Formula & Space group & Case & experimental value & Functional & Remark & Result \\
\hline
Cu2ZnHfSe4 & I-4 & - & - & PBE0-1/3 & - & theoretical smallest direct gap 3.860 eV \\
Rb2GeF6 & Fm-3m & on the lattice of Cs2GeF6 & - & GLLB-SC & - & electron effective mass 0.96 m_e \\
LiSc2TaO6 & R3 & +1.5% biaxial strain in the (0001) plane & - & r²SCAN+D3(BJ) & - & ΔE vs. the undeformed cell 5.186 meV atom⁻¹; mean in-plane normal stress in the tension-positive convention 4.796 GPa \\
BaScMg & Imma & - & - & r2SCAN meta-GGA & - & density of states N(E) averaged over approximately EF ± 0.2 eV 1.324 states/eV per atom; unscreened plasma energy averaged over polarisation directions 2.421 eV; ρ × λ (directional average) 22.89 10⁻¹⁶ Ω m² \\
Cs2NaRhF6 & Fm-3m & +3% (001) biaxial strain & - & r2SCAN meta-GGA & - & lowest q = 0 optical phonon frequency ν_opt (minus sign if imaginary) 70.85 cm^-1; one-third of the trace of the high-frequency dielectric tensor 2.437; static refractive index n(0) averaged over directions 1.561; extraordinary minus ordinary refractive index -0.004 \\
ZnAlBO4 & I-4 & pressurized to 4 GPa & - & HSE06 hybrid DFT & - & theoretical energy band gap 6.17 eV \\
AuInS2 & R-3m & - & - & ωB97X & - & theoretical smallest direct gap 6.554 eV \\
Ta2Ru & P4/mmm & - & - & r2SCAN meta-GGA & - & intrinsic resistivity at 300 K 50.6 μΩ-cm \\
TaZr3Mo3Al & R3 & - & - & HSE06 hybrid DFT & - & theoretical energy band gap 0.00 eV \\
ScAl2 & P63/mmc & - & - & PET-OMat-S (machine-learned potential) & - & average volume per atom 18.2 A^3/atom \\
TiAgB & Cmcm & -1.2% (100) biaxial strain & - & r2SCAN meta-GGA & without LO-TO splitting & maximum zone-center phonon frequency (no LO-TO splitting) 889 cm^-1 \\
VCo3Al2 & P4/mmm & ε_[001] = -2.4%, uniaxial & - & PBEsol+DMFT & - & long-time d-shell moment in the paramagnet (maximum over sites) 0.443 Bohr magnetons; maximum instantaneous local moment of a d shell 1.883 Bohr magnetons; quasiparticle mass renormalisation 1.634 \\
3R-MoS2 & R3m & ε_[0001] = +1%, uniaxial & unstrained MoS2 (P63/mmc): thermal conductivity = 50 W/(m K) (multilayer, approximate), thermal conductivity = 105 W/(m K) (in the basal plane, 295 K, beam-offset time-domain thermoreflectance), thermal conductivity = 4.75 W/(m K) (along c, 295 K, time-domain thermoreflectance) & r²SCAN+D3(BJ) & - & lowest q = 0 optical phonon frequency ν_opt (minus sign if imaginary) 288.5 cm^-1; direction-averaged lattice contribution to the thermal conductivity at room temperature 67.99 W m⁻¹ K⁻¹; κL (⊥ c, 300 K) 100.6 W m⁻¹ K⁻¹; c-axis component of the lattice thermal conductivity tensor at room temperature 2.822 W m⁻¹ K⁻¹; directionally averaged lattice thermal conductivity at room temperature without isotope scattering 80.62 W m⁻¹ K⁻¹ \\
AlBN2 & Pc & +1.5% uniaxial strain along [001] & - & GW (G0W0 from HSE06) & - & theoretical energy band gap 4.44 eV \\
L12 CoPt3 & - & +3% (001) biaxial strain & unstrained CoPt3 (Pm-3m): ordered moment = 1.64 μB (for Co, polarized neutron diffraction) & r2SCAN meta-GGA & - & highest spin magnetic moment among all atomic sites 2.310 Bohr magnetons \\
YGaAl2N4 & Pmm2 & +1.2% uniaxial strain along [010] & - & r²SCAN+D3(BJ)-ATM & - & theoretical smallest direct gap 2.937 eV \\
Hf2W3VC6 & P3m1 & - & - & PET-OMAD-S (machine-learned potential) & - & compression modulus 289 GPa \\
Ra2SeF2 & I4/mmm & - & - & PBEsol+D4+SOC & - & average volume per atom 25.0 A^3/atom \\
Cd6SeS3Te2 & C2 & [100], [010] shear strain component = +2.4% & - & Stillinger-Weber (force field) & - & ΔE vs. the undeformed cell 1.746 meV atom⁻¹; shear component of the stress tensor 0.833 GPa \\
Sc8In & I4/mmm & - & - & DFT (PBEsol) & - & single-crystal elastic constant C33 81.34 GPa; single-crystal elastic constant C44 41.10 GPa; Poisson's ratio (Hill) 0.296; speed of sound (longitudinal, polycrystalline) 5.070 km/s; transverse sound velocity vt of the polycrystalline aggregate 2.727 km/s; Debye temperature ΘD from the average sound velocity 317.9 K \\
hexagonal BN & - & +1.2% (0001) biaxial strain & BN (hexagonal (layered), P63/mmc): smallest direct gap = 6.42 eV (film, 300 K, photocurrent excitation spectroscopy) & LDA (VWN) & - & theoretical smallest direct gap 4.327 eV \\
LaIrGe3 & I4mm & - & - & optB88-vdW & - & density of states N(E) averaged over approximately EF ± 0.2 eV 0.292 states/eV per atom \\
YScSe2O6F2 & Pm & - & - & SevenNet-0 (machine-learned potential) & - & lowest q = 0 optical phonon frequency ν_opt (minus sign if imaginary) 55.07 cm^-1 \\
InVO4 & I41/a & - & - & DFT (PBEsol) & - & ΔEf -2.05 eV atom⁻¹ \\
Ag2Al2Se3Te & C2 & - & - & HSE06 hybrid DFT & - & theoretical smallest direct gap 2.174 eV \\
Ba3P2O2Te6 & P-3m1 & - & - & MACE-MPA-0+D3(BJ) (machine-learned potential) & - & modulus of rigidity (Hill average) 5.28 GPa; Hill-averaged Young's modulus 14.94 GPa; single-crystal elastic constant C11 27.98 GPa; single-crystal elastic constant C12 25.35 GPa; single-crystal elastic constant C13 22.76 GPa; single-crystal elastic constant C33 86.25 GPa \\
Al3BNP3 & Cm & - & - & MS2 & - & electron effective mass 0.25 m_e \\
LaRu2Ga2B & P4/mmm & - & - & SevenNet-l3i5 (machine-learned potential) & - & lowest q = 0 optical phonon frequency ν_opt (minus sign if imaginary) 31.65 cm^-1 \\
RbPN2 & Fd-3m & - & - & vdW-DF-cx & - & theoretical energy band gap 2.45 eV \\
ordered BaS0.25Se0.75 & Pmmm & - & - & r2SCAN meta-GGA & - & orientationally averaged effective hole mass (harmonic average) 0.554 m_e \\
Ti3ReNi2 & P4/mmm & +1.5% uniaxial strain along [100] & - & DFT (PBEsol) & - & density of states N(E) averaged over approximately EF ± 0.2 eV 1.077 states/eV per atom; ΔE vs. the undeformed cell 1.829 meV atom⁻¹; axial stress under uniaxial loading (tensile positive) 2.552 GPa \\
ordered Sn0.5Ge0.25Si0.25 & Pmm2 & - & - & DFT-LDA & doubtful: it includes the strain energy of another functional's geometry & ΔEf 0.11 eV atom⁻¹ \\